Simulation summary

With r²SCAN, we obtain for the W-V-Pd compound WVPd4 (No. 123) a ρ × λ parallel to the c axis of 13.46 10⁻¹⁶ Ω m². With GGA-PBEsol, we obtain for CdIn2SiO6 (No. 146) a lowest zone-center optical phonon frequency (negative if imaginary) of 97.88 cm⁻¹, a mean high-frequency relative permittivity of 4.735, a long-wavelength index of refraction (isotropic average) of 2.176 and an optical anisotropy Δn (n_e − n_o) of -0.061. With HSE06, we obtain for the Zr-Cu-Ga compound ZrCu4Ga (No. 216) a calculated electronic band gap of 0.00 eV. With GGA-PBEsol, we obtain for the Ni-Pt-Cu-Ga compound NiPt5Cu4Ga2 (No. 12) (at 12 gigapascals) a density of states within about 0.4 eV of the Fermi energy of 0.417 states/eV per atom. With r²SCAN, we obtain for the Ru-Zn compound RuZn3 (No. 47) a density of states within about 0.2 eV of the Fermi energy of 0.652 states/eV per atom, a mean magnitude of the group velocity on the Fermi surface of 4.346 10⁵ m/s, a free-carrier plasma energy averaged over all directions of 5.860 eV and a ⟨ρλ⟩ (orientational average) of 8.682 10⁻¹⁶ Ω m². Calculations on In4SSe (No. 12) (-1% equibiaxial strain in (001)) with r²SCAN yield a longest Se–neighbour distance in the first coordination sphere of 2.941 Å and an out-of-plane strain normal to (001) of 1.317 %. With r²SCAN, we obtain for Cd2Ge2P3As (No. 5) a CBM effective mass of 0.08 mₑ. When CuMnAs (tetragonal Cu2Sb type, P4/nmm) is measured, the ordered moment is 3.6 μB (film, for Mn, 300 K, neutron diffraction). Calculations on the copper manganese arsenide CuMnAs (No. 129) with WC (remark: not the ground state) yield a density of states within about 0.2 eV of the Fermi energy of 0.648 states/eV per atom, a spin polarization around the Fermi energy of -10.56 % and a maximum atom-resolved spin moment of 2.695 Bohr magnetons.